| formula | space group | case | theory | remark | result | expt. |
|---|---|---|---|---|---|---|
| Mg3BN3 | P63cm | spin-paired calculation | DFT-r2SCAN | - | theoretical density 2.41 g/cm³; crystal binding energy relative to isolated atoms 4.71 eV atom⁻¹ | Mg3BN3 (tetragonal, high-pressure phase): density 2.75 g/cm³ |
| InZnAsTe | R3m | - | rev-vdW-DF2 | - | net magnetization 0.00 μ_B/atom | - |
| AlNd3O6 | Cmc21 | - | DFT-r2SCAN | - | EPC constant λ at an n-type doping level of 0.1 electrons/atom (r2SCAN) 0.36; ω_log (r2SCAN, electron doping of 0.1 e/atom) 17.8 meV; anisotropic Tc at a doping of 0.1 electrons per atom (r2SCAN) 0.3 K; r2SCAN superconducting Tc for n-type doping of 0.1 electrons/atom 0.3 K | - |
| SiS | Cmc21 | - | r²SCAN+D4 | - | bulk elastic modulus 30 GPa | - |
| TaSc2C2 | P-3m1 | spin-orbit: if heavy | Ziman's formula (on r²SCAN's electron-phonon coupling, with PBEsol's spin-orbit correction) | - | temperature coefficient of the phonon-limited resistivity at room temperature (r2SCAN, with any spin-orbit correction) 0.458 % per K | - |
| ZnAl2Te4 | I-4 | - | DFT-r2SCAN | - | theoretical density 4.81 g/cm³; decomposition energy (negative if stable) -15 meV atom⁻¹; crystal binding energy relative to isolated atoms 3.11 eV atom⁻¹ | density 4.95 g/cm³ (defect chalcopyrite, structure uncertain) |
| YbFe6Ge6 | P6/mmm | - | r²SCAN+DMFT at 600 K with a fixed double counting and no 4f levels on divalent Yb | - | solar-weighted absorptance of a smooth, flat surface from dynamical mean-field theory 46.6 %; reflectance at a wavelength of 5000 nm from dynamical mean-field theory 83 %; plasma energy ħω_p from σ1(ω) below 0.5 eV in dynamical mean-field theory 3.84 eV | - |
| Sb2TeI | R-3m | gap: own, wavelength: 193, period: 100, width: 30, height: 150 | r²SCAN+rVV10, with independent particles | - | refractive index n of the film at 193 nm 0.93; thin-film extinction coefficient (k) at λ = 193 nm 1.48 | - |
| Cu13Ni3 | C2/m | - | r²SCAN, for the best-conducting or the mean polarisation | above a zero of ε1 at 4.72 eV that is too damped to count | lowest plasmon energy for the most conductive or the average polarisation 10.52 eV | - |
| Ba3Sn2O7 | I4/mmm | gap: own, wavelength: 589, thickness: 500 | DFT-r2SCAN | - | calculated offset of the absorption edge above Eg 0.37 eV; calculated Kane energy EP of the lowest direct interband transition 0.00 eV; refractive index at a wavelength of 589 nm 2.01; birefringence (λ = 589 nm) 0.025 | - |
| IrLiF6 | R-3 | (01-12) slab | DFT-r2SCAN | - | E_vac − E_VBM 7.74 eV | - |
| Mo7Zr | Im-3m | - | DFT-r2SCAN | - | shear modulus of elasticity 104 GPa; E 273 GPa | - |
| TiTe3 | P21/m | - | r²SCAN+rVV10 | - | enthalpy of formation -0.58 eV atom⁻¹ | - |
| CsCl-type BeCo | - | (310) slab | DFT-r2SCAN | - | E_vac − EF 4.34 eV | - |
| SnLa3Si | Cmmm | - | r²SCAN+rVV10 | - | V/N 30.8 Å3/atom | - |
| Gd4Te7 | P-42m | temperature: 300 | DFT-r2SCAN | - | 4ph scattering rate Γ_4ph normalised by the total rate for heat-carrying modes at room temperature (BTE with r2SCAN force constants) 8.2 %; thermal-conductivity-weighted median phonon mean free path at room temperature from r2SCAN BTE calculations 14.4 nm; increase in κL from natural abundance to isotopically pure at room temperature in r2SCAN 2.19 % | - |
| AlBa3O5 | Pnma | temperature: 300 | Boltzmann equation in r²SCAN | - | mean relative phonon linewidth at room temperature (r2SCAN) 3.6 % | - |
| YAP (AlYO3) | - | - | DFT-r2SCAN | - | BTE-calculated LTC along the a axis at room temperature using r2SCAN 9.76 W/mK; κL along b at room temperature (r2SCAN, phonon BTE) 12.27 W/mK; κL,c(300 K) from DFT (r2SCAN) + phonon BTE 11.87 W/mK; thermal-conductivity-weighted median phonon mean free path at room temperature from r2SCAN BTE calculations 79.9 nm; direction-averaged phonon thermal conductivity of the isotopically pure crystal at room temperature from the Boltzmann transport equation with r2SCAN 11.33 W/mK; 4ph scattering rate Γ_4ph normalised by the total rate for heat-carrying modes at room temperature (BTE with r2SCAN force constants) 3.3 % | thermal conductivity 11 W/(m K) (orthorhombic, single crystal, 300 K, undoped) |
| Hf2Ba3O7 | I4/mmm | - | r²SCAN0 | - | net magnetization 0.00 μ_B/atom | - |
| BiSrS2F | P4/nmm | - | r²SCAN+rVV10 | - | V/N 22.6 Å3/atom | volume 22.98 Å³/atom (300 K, diffraction) |
| Sn3GaSr4 | Pmm2 | - | DFT-r2SCAN | - | RMS Fermi velocity vF,rms 4.52 10⁵ m/s; intraband plasma frequency for a-axis polarisation 1.85 eV; Drude plasma frequency for E ∥ b 3.06 eV; Drude plasma frequency for E ∥ c 0.54 eV | - |
| ZnMg4Se5 | Cmc21 | - | DFT-r2SCAN | - | ion-clamped dielectric constant (r²SCAN) 4.58 | - |
| rhombohedral Al4C3 | R-3m | (0001) slab | r²SCAN+rVV10 | - | E_vac − E_VBM 4.17 eV | - |
| Fe2La2S5 | Cmc21 | - | DFT-HSE06 | - | calculated direct band gap 2.00 eV | - |